Computed values

DFT-r2SCAN gives rhombohedral PbSnSe2 (lead tin selenide) (R-3m) (uniaxial [11-20] strain of +3.6%) an energy relative to the unstrained cell of 6.737 meV/atom and a uniaxial stress, positive in tension of 2.114 GPa.

SevenNet-l3i5 (machine-learned potential) predicts that trigonal Co2Ni2SnGe (cobalt nickel tin germanide) (P3m1) has a volume of 13 Å³/atom.

MACE-MPA-0 (machine-learned potential) gives monoclinic Ge2SiC (Cm) a volume of 16 Å³/atom.

PET-MAD-S 1.6 (machine-learned potential) gives rhombohedral CoNiSi4 (cobalt nickel silicide) (R-3m) (-2.4% biaxial strain parallel to (0001)) an energy relative to the unstrained cell of 16.34 meV/atom and a mean in-plane stress, positive in tension of -8.998 GPa.

DFT-PBEsol gives tetragonal barium iron arsenide (+1.2% biaxial strain parallel to (001)) a strain normal to the (001) plane of -1.638 %.

DFT-PBEsol gives monoclinic yttrium orthoniobate (P21/c) (+1.2% biaxial strain parallel to (001)) a volume of 13 Å³/atom. Measurements on unstrained YNbO4 (C2/c) find a volume of 12.36 Å³/atom (diffraction).

r2SCAN+rVV10 predicts that rhombohedral diboron trioxide (R-3c) has a volume of 10 Å³/atom. In the lab, B2O3 (P3121) shows a volume of 9.05 Å³/atom (diffraction).

DFT-PBEsol predicts that t-lanthanum orthoniobate (biaxially strained by +3% in the (001) plane, cell otherwise fixed) has a mean in-plane stress, positive in tension of 7.902 GPa.